Calculations on CoRu2Pd3 (R32, No. 155) with HSE06 (remark: doubtful) yield a mean atomic volume of 14.5 A^3/atom. With rVV10, we obtain for C6Br6 (P21/c, No. 14) a mean atomic volume of 21.2 A^3/atom. Calculations on CuTi2Sb3 (P-4m2) (+3.6% shear strain between [100] and [001]) with r2SCAN yield an average nearest-neighbor distance of 2.773 angstrom, a smallest first-neighbour distance of antimony of 2.671 angstrom and a longest Sb–X distance (X = first-shell neighbor) of 3.000 angstrom. Calculations on C18H12AuS12 (P-1, No. 2) with r2SCAN+SOC (remark: doubtful: it includes the strain energy of another functional's geometry) yield an enthalpy of formation of 0.05 eV per atom. With vdW-DF3-opt1, we obtain for GeSe2 (P63/mmc, No. 194) an enthalpy of formation of 0.03 eV per atom. Measurements on GeSe2 (phase not stated) find a formation enthalpy of -90 kJ/mol (298 K). Calculations on RbAuF6 (R-3, No. 148) (-0.5% biaxial strain in the (0001) plane) with DD-RSH-CAM yield a calculated lowest direct band-gap energy E_dir of 8.549 eV. With HSE06, we obtain for Zn8S5Se2Te (P3m1, No. 156) a calculated band gap of 1.18 eV. Calculations on MoCl3 (Pm-3m, No. 221) (at 1.5 GPa) with SCAN (remark: doubtful) yield an extinction coefficient k at 193 nm of 1.300. Calculations on RuO4 (C2/c, No. 15) (at 6 GPa) with r2SCAN+D3(BJ) yield a mean atomic volume of 12.1 A^3/atom. With PET-MAD-S 1.6 (machine-learned potential), we obtain for InGa3Al2As2Sb4 (P1, No. 1) (P1 order with 43% unlike pairs) a mean atomic volume of 27.8 A^3/atom. With MS1, we obtain for Sc6Bi2SbTe3 (C2/m, No. 12) (-4.5% biaxial strain in the (001) plane) a density of states within about 0.4 eV of the Fermi energy of 0.491 states/eV per atom. Calculations on Ti6PtIn (Pm-3, No. 200) (at 3 GPa) with PBEsol yield a density of states within about 0.2 eV of the Fermi energy of 1.188 states/eV per atom. With PBE0-1/3, we obtain for SrAl2ZrO6 (R32, No. 155) a calculated band gap of 6.60 eV. Calculations on In2AlP2As (Cm) with PET-MAD-S 1.6 (machine-learned potential) yield a G_VRH of 33.95 GPa, an E_VRH of 86.88 GPa, a ν_VRH of 0.280, a Vickers hardness predicted by an empirical model of 5.126 GPa, a polycrystalline longitudinal elastic wave velocity vl of 5.012 km/s and a shear sound speed (polycrystalline) of 2.772 km/s. With HSE06+D3, we obtain for C24H15F6O8AsS8 (P-1, No. 2) a mass density of 1.993 g/cm3, an average nearest-neighbor distance of 1.327 angstrom, a lattice constant a of 7.191 angstrom, a lattice constant b of 10.43 angstrom, a unit-cell edge length c of 10.90 angstrom and an average As-site bond length (6 nearest neighbors) of 1.743 angstrom. In experiments on it, a = 7.225, b = 10.486, c = 10.834 Å (270 K, synchrotron X-ray diffraction, on the paper's own axes). Calculations on β-BeO (+1% biaxial strain in the (100) plane) with LDA yield an orientationally averaged effective hole mass (harmonic average) of 1.216 mₑ. With PBEsol, we obtain for HfCrIr6 (P4/mmm, No. 123) a net magnetization of 0.06 μB per atom. With evGW0@PBEsol, we obtain for Ge2SnSiO8 (Pmmm) (+2% uniaxial strain along [001], other dimensions held) a calculated band gap of 3.83 eV. Calculations on HfTiVTe6 (P3m1, No. 156) with r2SCAN+D3(BJ) yield a net magnetization of 0.15 μB per atom. With PBEsol, we obtain for Sr2HfSnSe6 (P4mm, No. 99) a mean atomic volume of 28.6 A^3/atom. Calculations on Y3Co7Cu2 (R-3m, No. 166) (on the lattice of Y3Co7Pt2) with r2SCAN+rVV10 yield a net magnetization of 0.75 μB per atom. With HISS, we obtain for Co2RuSi2 (R3m, No. 160) a calculated band gap of 0.00 eV. With r2SCAN+D3(BJ), we obtain for C14H14N4O6 (P-1, No. 2) a mean atomic volume of 8.7 A^3/atom. When it is measured, the volume is 8.87 Å³/atom (100 K, diffraction). Calculations on FePdNi4 (C2/m, No. 12) with MVS yield a net magnetization of 1.04 μB per atom. Calculations on LaCu2Si (Cmcm, No. 63) with r2SCAN yield a mean atomic volume of 18.4 A^3/atom. With r2SCAN, we obtain for Mg3SnSe2Te2 (R3m) (+2.4% biaxial strain in the (11-20) plane, other dimensions held) an average nearest-neighbor distance of 2.890 angstrom, a smallest first-neighbour distance of tellurium of 2.931 angstrom and a longest Te–X distance (X = first-shell neighbor) of 3.146 angstrom. With SevenNet-l3i5 (machine-learned potential), we obtain for YNaSn2S4 (P2/m, No. 10) a bulk elastic modulus of 50 GPa. With PET-OMat-S (machine-learned potential), we obtain for TaAl2C2 (P63/mmc, No. 194) a G_VRH of 76.71 GPa, an E_VRH of 198.2 GPa, a c11 of 336.2 GPa, a c12 of 48.92 GPa, a c13 of 93.49 GPa and a c33 of 283.0 GPa. Calculations on MnNbZn4 (F-43m, No. 216) with r2SCAN yield a net magnetization of 0.12 μB per atom. With DD-RSH-CAM, we obtain for Cs2CdGeO4 (I-4, No. 82) a calculated lowest direct band-gap energy E_dir of 5.865 eV. Calculations on Cd3Zn3SeTe5 (P2/m, No. 10) with r2SCAN yield an average Cd-site bond length (6 nearest neighbors) of 2.994 angstrom. With PBEsol, we obtain for LaFeO3 (Imma, No. 74) (+1.6% biaxial strain in the (001) plane) (remark: doubtful) a mean atomic volume of 11.3 A^3/atom. Experiment gives unstrained LaFeO3 (Pnma) a volume of 12.10 Å³/atom (50 K, diffraction).